First-principles data

BOSbV (P4/nmm), at the lattice parameters of VBAsO by HSE → largest spin moment on one atom 2.176 μB
CsMnSb (P4/nmm), at the lattice parameters of RbMnSb by DFT-LDA → largest spin moment on one atom 3.524 μB, magnetocrystalline anisotropy (positive for an easy axis) 0.151 meV/atom, magnetocrystalline anisotropy per volume (positive for an easy axis) 0.815 MJ/m³, orbital moment of the most magnetic element 0.054 μB [experimental value: unstrained CsMnSb (P4/nmm): ordered moment 4.31 μB (powder, for Mn, 10 K, neutron diffraction)]
CrCs₄Se₄ (I4̄2m), at the lattice parameters of Cs₄CrTe₄ by MS2 → largest spin moment on one atom 1.902 μB
MgO₁₂V₅ (C2), +2% axial strain along [100] at fixed cross-section by r2SCAN+rVV10 → largest spin moment on one atom 2.061 μB
Cl₆Cu₂Mo (R3̄), +1.5% (0001) biaxial strain, out-of-plane dimension fixed by HSE06+D3(BJ) → largest spin moment on one atom 1.786 μB
Ba₂FeO₆Sc (P4/mmm), ferromagnetic alignment by rVV10 → largest spin moment on one atom 2.445 μB
CuKSe₃U (Cmcm) by HSE → largest spin moment on one atom 1.939 μB
CdMnS₂ (Cm), +1% isotropic strain within the (100) plane by HSE → largest spin moment on one atom 4.416 μB
CuGeF4 (C2/c), at 3 GPa by HSE → largest spin moment on one atom 0.824 μB
Fe₂O₇P₂ (C2/m) by TPSS → largest spin moment on one atom 3.625 μB
Cl₆KNaPu (Cm), +2% isotropic strain within the (001) plane by GGA-PBEsol → largest spin moment on one atom 4.280 μB, energy relative to the unstrained cell 0.317 meV/atom, mean in-plane stress, positive in tension 0.188 GPa
BeMnSe₂ (I4̄2d) by DFT-LDA → largest spin moment on one atom 3.753 μB
CoMg₃O₄ (Cmmm) by WC → largest spin moment on one atom 2.553 μB
O₄TiV (I4̄m2) by sX-LDA → largest spin moment on one atom 1.335 μB
KMn2Br7 (Cmmm) by HSE (remark: not the ground state) → largest spin moment on one atom 4.058 μB
bixbyite-type Fe₂O₃ by LAK → largest spin moment on one atom 4.213 μB [experimental value: ordered moment 4.02 μB (for Fe, 10 K, neutron powder diffraction)]
GaMn₂Ta (P4/mmm), +3.6% isotropic strain within the (001) plane by r²SCAN (remark: doubtful: the cells may be in different spin or electronic states, so their differences needn't come from the stated change) → largest spin moment on one atom 2.753 μB, energy relative to the unstrained cell -6.978 meV/atom, mean in-plane stress, positive in tension -0.080 GPa
UNCl (P4/nmm) by LDA+U → largest spin moment on one atom 1.994 μB
VPd3 (Pm-3m) by r²SCAN → largest spin moment on one atom 1.689 μB
HgMnSeTe (P-4m2) by r²SCAN (remark: not the ground state) → largest spin moment on one atom 4.438 μB
wolframite-type MnMoO₄ by r²SCAN (remark: not the ground state) → largest spin moment on one atom 4.391 μB, median energy of the optical transitions 3.733 eV
C₈H₃₂B₆CrO₂ (P2₁/c), P = 1.5 GPa by rVV10 (remark: not the ground state; doubtful: a reported test of magnetic order or of stability may not show what is said of it) → largest spin moment on one atom 2.995 μB
Mo₃Se₈V (P6̄m2) by r2SCAN+rVV10 → largest spin moment on one atom 1.099 μB
SSe₃V₂ (Pmm2), at the lattice parameters of Mo₂SSe₃ by HSE06+D3(BJ) → largest spin moment on one atom 1.321 μB
O (P42/mnm), at 4.5 GPa by PBEsol+D3 → largest spin moment on one atom 0.623 μB
C₄H₁₂Br₄FeAs (F4̄3m) by PBEsol+SOC → largest spin moment on one atom 3.656 μB, largest orbital moment on one atom, in size 0.068 μB
AuCoNa₂O₄ (Pm), -2% isotropic strain within the (100) plane by GGA-PBEsol → largest spin moment on one atom 1.487 μB, energy relative to the unstrained cell 4.028 meV/atom, mean in-plane stress, positive in tension -2.103 GPa
CrO (P4₂/mmc), -2.4% isotropic strain within the (001) plane by GGA-PBEsol → largest spin moment on one atom 2.939 μB, magnetocrystalline anisotropy (positive for an easy axis) -0.087 meV/atom, magnetocrystalline anisotropy per volume (positive for an easy axis) -1.330 MJ/m³, orbital moment of the most magnetic element -0.014 μB, energy relative to the unstrained cell 4.587 meV/atom, mean in-plane stress, positive in tension -2.651 GPa
BiFeO₃ (Pm3̄m) by HSE (remark: not the ground state) → largest spin moment on one atom 4.061 μB [experimental value: BiFeO3 (R3c): ordered moment 3.75 μB (for Fe)]
Li₂MnSiTe₄ (I4̄2m) by PBEsol+SOC → largest spin moment on one atom 4.135 μB, largest orbital moment on one atom, in size 0.050 μB
U2O2Cl5 (Cmmm) by r2SCAN+SOC → largest spin moment on one atom 1.450 μB, largest orbital moment on one atom, in size 0.773 μB
NiB2O4 (C2/c), spins up-down-up-down by r²SCAN → largest spin moment on one atom 1.695 μB, energy relative to the parallel start 0.474 meV per Ni atom